[DFT (PBE)] tetragonal Mn6RuPtN2 (#123), under biaxial strain of +0.75% in the (001) plane (remark: doubtful): density of states within about 0.2 eV of the Fermi level = 0.708 states/eV per atom, spin polarisation near the Fermi level = 13.12 %, largest spin moment on one atom = 3.130 μB
[DFT (PBE)] hexagonal MgScPtSi (#186), [1-100] axis strained uniaxially by -4.5%: density of states within about 0.2 eV of the Fermi level = 0.417 states/eV per atom
[optB88-vdW] WC-type tantalum carbide: density of states within about 0.2 eV of the Fermi level = 0.828 states/eV per atom, mean Fermi velocity = 3.639 10⁵ m/s
[DFT (PBEsol)] rhombohedral K4PBr (#166) (remark: doubtful): density of states within about 0.2 eV of the Fermi level = 0.128 states/eV per atom
[r²SCAN+rVV10] W6Ag (Fmmm), -0.8% biaxial strain in the (100) plane: density of states within about 0.2 eV of the Fermi level = 0.466 states/eV per atom
[DFT (PBE)] orthorhombic PbGe9 (#44), [100] axis strained uniaxially by -1.5%: density of states within about 0.2 eV of the Fermi level = 0.077 states/eV per atom, energy relative to the unstrained cell = 1.588 meV/atom, uniaxial stress, positive in tension = -1.300 GPa
[vdW-DF-C09] AgGaSeTe (P4/mmm): density of states within about 0.2 eV of the Fermi level = 0.441 states/eV per atom, mean Fermi velocity = 7.877 10⁵ m/s
[DFT (PBEsol)] gamma-TiCu (P4/nmm), at 16 GPa: density of states within about 0.2 eV of the Fermi level = 0.547 states/eV per atom, mean Fermi velocity = 4.180 10⁵ m/s, melting point = 1364 K [measured: TiCu (P4/nmm) at ambient pressure: melting point = 1258 K]
[DFT (PBE)] orthorhombic Zr2NbN3 (#71): density of states within about 0.2 eV of the Fermi level = 0.360 states/eV per atom, Drude plasma energy (mean over directions) = 7.453 eV, resistivity times mean free path, ρλ (mean over directions) = 7.510 10⁻¹⁶ Ω m²
[r²SCAN+SOC] rock-salt vanadium nitride: density of states within about 0.2 eV of the Fermi level = 0.829 states/eV per atom
[vdW-DF-cx] trigonal NaLiNbSe2 (#156): density of states within about 0.2 eV of the Fermi level = 0.450 states/eV per atom
[rev-vdW-DF2] tetragonal NbTiN2 (#123), under biaxial strain of -2% in the (100) plane: density of states within about 0.2 eV of the Fermi level = 0.449 states/eV per atom, mean Fermi velocity = 7.826 10⁵ m/s, energy relative to the unstrained cell = 15.37 meV/atom, mean in-plane stress, positive in tension = -11.98 GPa
[DFT (PBE)] rhombohedral NbSiC2 (#160), [1-100] axis strained uniaxially by -0.75%: density of states within about 0.2 eV of the Fermi level = 0.457 states/eV per atom, mean Fermi velocity = 3.464 10⁵ m/s
[PBE+D3(BJ)] rhombohedral CuMgSe2 (#160): density of states within about 0.2 eV of the Fermi level = 0.592 states/eV per atom, mean Fermi velocity = 3.558 10⁵ m/s
[optB86b-vdW] rhombohedral ordered Hf0.25Ti0.75N (#166), [0001] axis strained uniaxially by +2%: density of states within about 0.2 eV of the Fermi level = 0.390 states/eV per atom
[DFT (PBEsol)] rhombohedral MgOsO3 (#148): density of states within about 0.2 eV of the Fermi level = 0.633 states/eV per atom
[revTPSS] Sr2HfNbO6 (I4/m): density of states within about 0.2 eV of the Fermi level = 0.240 states/eV per atom
[rSCAN] TaPtS4 (P2/m), at 2 GPa: density of states within about 0.2 eV of the Fermi level = 0.560 states/eV per atom
[DFT (PBE)] orthorhombic In2Ga2SeTe3 (#25), P = 4.5 GPa: density of states within about 0.2 eV of the Fermi level = 0.385 states/eV per atom
[PBE+D3(BJ)] rock-salt silicon carbide: density of states within about 0.2 eV of the Fermi level = 0.136 states/eV per atom
[WC] Mn6AgZnN2 (P4/mmm): density of states within about 0.2 eV of the Fermi level = 0.796 states/eV per atom, spin polarisation near the Fermi level = -22.97 %, largest spin moment on one atom = 2.779 μB
[DFT (PBEsol)] trigonal Ti2CoCuSn2 (#156) (remark: doubtful): density of states within about 0.2 eV of the Fermi level = 0.224 states/eV per atom
[DFT (PBE)] tetragonal Cu2NF (#115), -2.4% biaxial strain in (001), no Poisson relaxation: density of states within about 0.2 eV of the Fermi level = 0.322 states/eV per atom, mean Fermi velocity = 3.503 10⁵ m/s, mean in-plane stress, positive in tension = -5.189 GPa
[optB88-vdW] VCoB2 (I-4m2), at 5 GPa: density of states within about 0.2 eV of the Fermi level = 0.493 states/eV per atom
[DFT (PBE)] orthorhombic Hf2TiNb2N5 (#71), +2.25% biaxial strain in (010), no Poisson relaxation: density of states within about 0.2 eV of the Fermi level = 0.444 states/eV per atom, energy relative to the unstrained cell = 22.56 meV/atom, mean in-plane stress, positive in tension = 13.69 GPa
[DFT (PBE)] IrNi3Si4 (Pm): density of states within about 0.2 eV of the Fermi level = 0.276 states/eV per atom
[DFT (PBEsol)] LiCuO2 (P3m1): density of states within about 0.2 eV of the Fermi level = 1.109 states/eV per atom, mean Fermi velocity = 1.262 10⁵ m/s
[DFT (PBEsol)] body-centered cubic vanadium, under biaxial strain of +1.5% in the (110) plane: density of states within about 0.2 eV of the Fermi level = 1.725 states/eV per atom, mean Fermi velocity = 4.016 10⁵ m/s, energy relative to the unstrained cell = 3.014 meV/atom, mean in-plane stress, positive in tension = 2.496 GPa
[rev-vdW-DF2] WSnHfSe6 (P3m1): density of states within about 0.2 eV of the Fermi level = 0.221 states/eV per atom
[RPBE] hexagonal cadmium (#191): density of states within about 0.2 eV of the Fermi level = 0.415 states/eV per atom
[WC] rhombohedral LaRuFe2O6 (#146): density of states within about 0.2 eV of the Fermi level = 0.486 states/eV per atom, spin polarisation near the Fermi level = -87.00 %, largest spin moment on one atom = 3.389 μB
[DFT-LDA] inverse Heusler Mn2CoSi (F-43m): density of states within about 0.2 eV of the Fermi level = 0.823 states/eV per atom, mean Fermi velocity = 1.335 10⁵ m/s, spin polarisation near the Fermi level = 91.76 %, largest spin moment on one atom = 2.369 μB